formula; symmetry; system; method; result; experiment
BiSBr; -; two-dimensional structure; PBE; calculated band gap 1.63 eV; -
rocksalt GaAs; -; -; SevenNet-0 (machine-learned potential); "shear modulus (Hill average) 31.21 GPa; Young's modulus (Hill average) 81.58 GPa; energy relative to the zinc blende structure 259.1 meV/atom; Poisson's ratio (Hill average) 0.307; longitudinal speed of sound in a polycrystal 4.233 km/s; transverse speed of sound in a polycrystal 2.235 km/s"; "GaAs (F-43m): Young's modulus 116 GPa, longitudinal speed of sound 5.24 km/s, transverse speed of sound 3.35 km/s (single crystal, 300 K, piezoelectrically active shear mode); GaAs (sphalerite, F-43m): Poisson's ratio 0.29; GaAs (zincblende, F-43m): shear modulus 48.8 GPa (isotropic polycrystal average)"
NaS; Pm-3m, cubic; -; LDA; "density of states within about 0.2 eV of the Fermi level 0.873 states/eV per atom; mean Fermi velocity 5.090 10⁵ m/s"; -
GdPrIr2Al4; Immm, orthorhombic; -; PBE+U; formation energy -0.70 eV/atom; -
YInO3; R32, rhombohedral; -; r2SCAN+D3(BJ); "shear modulus (Hill average) 64.04 GPa; Young's modulus (Hill average) 170.0 GPa; elastic constant C11 276.4 GPa; elastic constant C12 144.1 GPa; elastic constant C13 115.3 GPa"; -
Mg2ZnO3; P-3m1, trigonal; -3% [0001] uniaxial strain; PBEsol; calculated smallest direct gap 3.307 eV; -
ordered Zr0.5Ti0.5NBr; Pmm2, orthorhombic; -; PBE+D3(BJ); "density 4.580 g/cm³; mean distance to the nearest neighbour 2.260 Å; lattice constant a 3.479 Å; lattice constant b 4.014 Å; lattice constant c 8.485 Å; mean distance from the Br site to its 2 nearest neighbours 2.680 Å"; -
ordered Hf0.8Ti0.2C; R-3m, rhombohedral; -; SevenNet-l3i5 (machine-learned potential); volume 12.1 Å³/atom; -
Ti3SiGe4; P3m1; -; r2SCAN; "density 3.936 g/cm³; mean distance to the nearest neighbour 2.473 Å; lattice constant a 4.049 Å; lattice constant c 13.73 Å; mean distance from the Ti site to its 4 nearest neighbours 2.530 Å"; -
W3SnS6Se2; Pm, monoclinic; +1% (001) biaxial strain; PBE+D3(BJ); "density of states within about 0.4 eV of the Fermi level 0.185 states/eV per atom; energy relative to the unstrained cell 2.429 meV/atom; mean in-plane stress, positive in tension 2.100 GPa"; -
ferroelectric LiNbO3; R3c; +1% uniaxial strain along [11-20]; PBEsol; calculated smallest direct gap 3.441 eV; unstrained LiNbO3 (R3c): smallest direct gap 4.0 eV (single crystal, 298 K, direct transition)
h-BN; P6_3/mmc, hexagonal; -; PBE0; calculated smallest direct gap 5.574 eV; BN (hexagonal layered, P63/mmc): smallest direct gap 6.36 eV (film, 300 K, photocurrent excitation spectroscopy)